Calculated properties

At the revTPSS level, Zn3As2 (P42/nmc) shows a volume of 20 Å³/atom. Experimentally, Zn3As2 (P42/nmc) has a volume of 20.33 Å³/atom (diffraction).